At the HISS level, silver aluminate (space group P63/mmc) (+3% uniaxial deformation along [0001]) shows a calculated smallest direct gap of 4.321 eV.

According to r2SCAN, Ge1 Mg1 Na2 Te4 (space group I-42m) has a calculated smallest direct gap of 0.574 eV.

According to DD-r2SCANH, Rb2Li2ThO4 (space group C2/m) has a calculated smallest direct gap of 5.889 eV.

According to HSE06, Ta2O5 (space group Cmmm) (+2.4% biaxial strain in the (010) plane, other dimensions held) has a calculated smallest direct gap of 3.908 eV. Experimentally, unstrained Ta2O5 (Amm2) has a band gap of 4.0 eV (powder, diffuse reflectance).

According to DSH, rock-salt strontium selenide (-1.2% equibiaxial strain in (001)) has a calculated smallest direct gap of 4.293 eV. When unstrained SrSe (NaCl structure, Fm-3m) is measured, the smallest direct gap is 4.47 eV (2 K, at X).

At the HSE06 level, Al1 In1 Sb2 (space group P-4m2) (biaxially strained by +1.6% in the (001) plane, cell otherwise fixed) shows a calculated smallest direct gap of 0.948 eV, an energy relative to the unstrained cell of 5.606 meV/atom and a mean in-plane stress, positive in tension of 1.690 GPa.

According to HSE12, Mg2 O8 Si1 Sn1 Zn2 (space group C2/m) has a calculated smallest direct gap of 4.990 eV.

At the HSE06 level, post-perovskite magnesium metasilicate ([010], [100] shear strain component = +2.25%) shows a calculated smallest direct gap of 7.095 eV, an energy relative to the unstrained cell of 0.925 meV/atom and a shear stress of 1.624 GPa. In experiments on unstrained MgSiO3 (enstatite, Pbca), the band gap is 8.8 eV (300 K, normal-incidence specular reflectance).

According to HSE06, magnesium cyanamide (space group R-3m) has a calculated smallest direct gap of 5.821 eV.

According to HSE06, magnesium indium selenide (space group P-42m) has a calculated smallest direct gap of 2.034 eV.

According to PBE0+SOC, As4 Os1 Si4 (space group P1) (lattice parameters set to OsSi4P4 values) has a calculated smallest direct gap of 3.067 eV.

According to HSE06, germanium dioxide (space group I-4) has a calculated smallest direct gap of 5.775 eV. In the lab, GeO2 (rutile, P42/mnm) shows a band gap of 4.68 eV (10 K, optical absorption).

According to r2SCAN+rVV10, aluminum monotelluride (space group R-3m) (+1.5% equibiaxial strain in (0001)) has a calculated smallest direct gap of 1.586 eV.

At the GFN1-xTB (tight binding) level, Ge1 Si7 (space group Pmm2) shows a calculated smallest direct gap of 0.490 eV.

According to HSE06, Ag1 Cd1 Cu1 Sn1 Te4 (space group I-4) has a calculated smallest direct gap of 0.578 eV.

At the r2SCANh level, Cd3 Hg1 S3 Te1 (space group Pmm2) shows a calculated smallest direct gap of 0.956 eV.